{"formula": "Sr2RuNbO6", "sg": "P4/mmm", "xc": "MACE-MPA-0 (machine-learned potential)", "elastic stiffness coefficient c44 [GPa]": 55.47}
{"formula": "Te", "sg": "Pm-3m", "case": "-3% uniaxial strain parallel to [110]", "xc": "rSCAN", "remark": "doubtful", "energy relative to the unstrained structure [meV atom⁻¹]": 2.070}
{"formula": "Ge2Sn2SeTe3", "sg": "P4/mmm", "xc": "LDA", "volume per atom [Å^3/atom]": 26.9}
{"formula": "Ge2SSe", "sg": "Pmn21", "xc": "rev-vdW-DF2", "conduction-band effective mass [m₀]": 0.29}
{"formula": "W3NbSe6Te2", "sg": "P3m1", "xc": "PBE+D3(BJ)", "volume per atom [Å^3/atom]": 21.2}
{"formula": "ZrHfSi2", "sg": "Pmmn", "xc": "PET-OMAD-S (machine-learned potential)", "lowest Γ-point phonon frequency excluding acoustic modes (imaginary reported as negative) [cm⁻¹]": -114.3}
{"formula": "Sn2GeSiTe8", "sg": "Pmmm", "xc": "r2SCAN", "unit-cell parameter a [Å]": 4.239, "b-axis length [Å]": 9.603, "unit-cell edge length c [Å]": 9.639, "mass per unit volume [g cm⁻³]": 5.751, "mean nearest-neighbour (NN) spacing [Å]": 2.813}
{"formula": "SiC", "sg": "P63/mmc", "case": "at 2 GPa", "xc": "rev-vdW-DF2", "remark": "without LO-TO splitting", "highest phonon wavenumber at q = 0 (without LO–TO splitting) [cm⁻¹]": 1010, "measured": "SiC (3C (zinc blende), F-43m) at ambient pressure: highest zone-centre phonon = 797.5 cm⁻¹ (292 K, FTIR reflectance)"}
{"formula": "BaMgFeH6", "sg": "F-43m", "xc": "PBE", "volume per atom [Å^3/atom]": 10.9}
{"formula": "MnZnS2", "sg": "Cm", "case": "(010) plane strained biaxially by +1%", "xc": "LDA", "total magnetic moment per atom [μB per atom]": 0.00}
{"formula": "PtNiCu2Al4", "sg": "Pmm2", "xc": "BLYP", "DOS near EF (about ±0.2 eV) [states/eV per atom]": 0.245}
{"formula": "SnGe", "sg": "I-4m2", "xc": "GFN1-xTB (tight binding)", "volume per atom [Å^3/atom]": 20.0}
{"formula": "In2AlAs2Sb", "sg": "P3m1", "xc": "SevenNet-0 (machine-learned potential)", "lowest Γ-point phonon frequency excluding acoustic modes (imaginary reported as negative) [cm⁻¹]": 34.86}
{"formula": "Ga5PAs4", "sg": "Cm", "xc": "TPSS", "calculated energy gap [eV]": 0.69, "measured": "GaP0.2As0.8 (alloy, F-43m): band gap = 1.67 eV (polycrystal, 1e+17 carriers per cm³, 300 K, direct, electroreflectance)"}
{"formula": "AlBNSb", "sg": "R3m", "xc": "PBE+D3(BJ)", "volume per atom [Å^3/atom]": 14.5}
{"formula": "Mg4GeSiO8", "sg": "P3m1", "case": "-0.8% uniaxial strain along [0001]", "xc": "PBEsol", "volume per atom [Å^3/atom]": 10.7}
{"formula": "SnSi3Ge4", "sg": "P-43m", "xc": "MACE-MPA-0 (machine-learned potential)", "E_form [eV atom⁻¹]": 0.07}
{"formula": "Hf3SiO8", "sg": "Immm", "xc": "SevenNet-0 (machine-learned potential)", "volume per atom [Å^3/atom]": 11.5}
{"formula": "FePtNi", "sg": "P3m1", "case": "(0001) plane strained biaxially by -2%", "xc": "PET-OMat-S (machine-learned potential)", "volume per atom [Å^3/atom]": 12.7}
{"formula": "VFe3N", "sg": "P4/mmm", "case": "(110) plane strained biaxially by -1%", "xc": "MACE-MPA-0 (machine-learned potential)", "energy relative to the unstrained structure [meV atom⁻¹]": 2.914, "mean in-plane normal stress in the tension-positive convention [GPa]": -4.354}
{"formula": "L10 NiFe", "sg": "P4/mmm", "case": "+1.5% uniaxial strain parallel to [001]", "xc": "CHGNet 0.3.0 (machine-learned potential)", "energy relative to the unstrained structure [meV atom⁻¹]": 0.400, "uniaxial stress (tension positive) [GPa]": 0.765}
{"formula": "AlTaO4", "sg": "I41md", "case": "(001) plane strained biaxially by +3%", "xc": "PBE", "reciprocal of the direction-averaged inverse hole effective mass [m₀]": 2.701, "energy relative to the unstrained structure [meV atom⁻¹]": 20.23, "mean in-plane normal stress in the tension-positive convention [GPa]": 9.936}
{"formula": "cubic perovskite CaSnO3", "sg": "Pm-3m", "xc": "WC", "conduction-band effective mass [m₀]": 0.18}
{"formula": "Fe2CoPd", "sg": "P4/mmm", "case": "(001) plane strained biaxially by -3%", "xc": "PBE", "remark": "without LO-TO splitting", "highest phonon wavenumber at q = 0 (without LO–TO splitting) [cm⁻¹]": 237}